DFT results

* rhombohedral GaInO3 (space group R3c, No. 161), neutral Ga vacancy (VGa), 40-atom cell: PBE computed maximum gap around the Fermi energy 1.490 eV, computed HOMO-LUMO energy gap ΔEHL 0.000 eV; vs expt.: undoped GaInO3 (β-Ga2O3 type, C2/m): band gap 3.3 eV (approximate)
* Mg2BeCd2Te5 (space group Cm), Sb substituting for Te (site 3 of 5), 1 in 15: PBEsol computed maximum gap around the Fermi energy 1.194 eV, computed HOMO-LUMO energy gap ΔEHL 0.000 eV
* rhombohedral In2ScYN4 (space group R-3m, No. 166), substitutional Ga impurity at the Sc site (GaSc), 1 in 4: HSE03 computed maximum gap around the Fermi energy 1.332 eV, computed HOMO-LUMO energy gap ΔEHL 1.332 eV
* monoclinic SnHfO4 (space group P2_1/m, No. 11), neutral O vacancy (VO) (next to 1 Hf and 3 Sn), 24-atom cell: HSE06@PBE computed maximum gap around the Fermi energy 2.869 eV, computed HOMO-LUMO energy gap ΔEHL 2.869 eV
* Al4AsP3 (space group P-43m), neutral As interstitial, 32-atom cell: LDA (remark: doubtful: the moment doesn't fit the electron count, so bands are partly filled on this k-mesh) computed maximum gap around the Fermi energy 0.357 eV, computed HOMO-LUMO energy gap ΔEHL 0.000 eV
* tetragonal GaInAg2Te4 (space group I-4, No. 82): PBE+D3 computed maximum gap around the Fermi energy 0.344 eV, computed HOMO-LUMO energy gap ΔEHL 0.344 eV; vs expt.: AgGa0.5In0.5Te2 (alloy, I-42d): band gap 1.16 eV (film, 295 K, optical absorption edge)
* TiSn3S5Se3 (space group P3m1), neutral S vacancy (site 1 of 5), 36-atom cell: r²SCAN+rVV10 computed maximum gap around the Fermi energy 0.447 eV, computed HOMO-LUMO energy gap ΔEHL 0.447 eV
* monoclinic ZnMg2O3 (space group P2/m, No. 10), neutral O vacancy (VO) (site 3 of 4), 24-atom cell: HSE06@PBE computed maximum gap around the Fermi energy 2.459 eV, computed HOMO-LUMO energy gap ΔEHL 2.459 eV
* Ba2CaMoO6 (space group I4/m), neutral Ba vacancy, 40-atom cell: PBE computed maximum gap around the Fermi energy 2.201 eV, computed HOMO-LUMO energy gap ΔEHL 0.000 eV
* rhombohedral GeSb2SeTe3 (space group R3m, No. 160), substitutional Bi impurity at the Te site (BiTe) (next to 3 Sb), 1 in 12: PBEsol computed maximum gap around the Fermi energy 0.205 eV, computed HOMO-LUMO energy gap ΔEHL 0.000 eV
* SnGeSi2O8 (space group C2), neutral Ge-on-Si antisite, 24-atom cell: PBE0@PBE computed maximum gap around the Fermi energy 5.858 eV, computed HOMO-LUMO energy gap ΔEHL 5.858 eV
* orthorhombic Zn2MgO3 (space group Cmc2_1, No. 36), substitutional N impurity at the O site (NO) (next to 2 Mg and 2 Zn), 16.7% N: revTPSS computed maximum gap around the Fermi energy 0.996 eV, computed HOMO-LUMO energy gap ΔEHL 0.000 eV; vs expt.: Zn2MgO3 (alloy, P63mc): band gap 3.99 eV (film, optical transmission)
* orthorhombic Au2O3 (space group Fdd2, No. 43), neutral O vacancy (VO) (2-fold site), 30-atom cell: HSE06@PBE computed maximum gap around the Fermi energy 1.794 eV, computed HOMO-LUMO energy gap ΔEHL 1.794 eV
* monoclinic Mo2W2SSe7 (space group Cm, No. 8): r²SCANh computed maximum gap around the Fermi energy 1.339 eV, computed HOMO-LUMO energy gap ΔEHL 1.339 eV
* tetragonal AlPO4 (space group I-4, No. 82), neutral P vacancy (VP), under -1.5% of biaxial strain in the (001) plane, 48-atom cell: HSE06 (remark: doubtful) computed maximum gap around the Fermi energy 2.958 eV; vs expt.: undoped AlPO4 (phase not stated): optical gap 8.1 eV
* orthorhombic ZnCdSeTe (space group Pmm2, No. 25): HSE06 computed maximum gap around the Fermi energy 1.413 eV, computed HOMO-LUMO energy gap ΔEHL 1.413 eV